KNa2P3O9 (P-1): theory against experiment

Volume: calculated: r2SCAN 13.26 Å³/atom | measured: 13.45 Å³/atom (diffraction)